DFT results

According to HSE12s, LaAg2Ga2 in I4/mmm (remark: without LO-TO splitting) has a highest phonon wavenumber at q = 0 (without LO–TO splitting) of 221 1/cm. According to GGA-PBEsol, VSi2 in Fddd (remark: without LO-TO splitting) has a highest phonon wavenumber at q = 0 (without LO–TO splitting) of 480 1/cm. According to GGA-PBEsol, YLuO3 in Pnma ((001) plane strained biaxially by +3%) (remark: without LO-TO splitting) has a highest phonon wavenumber at q = 0 (without LO–TO splitting) of 625 1/cm. At the GGA-PBEsol level, CdTe (ε_[110] = -0.8%, uniaxial) (remark: without LO-TO splitting) shows a highest phonon wavenumber at q = 0 (without LO–TO splitting) of 143 1/cm. Measurements on unstrained CdTe (F-43m) find a highest zone-centre phonon of 141 cm⁻¹ (Raman scattering).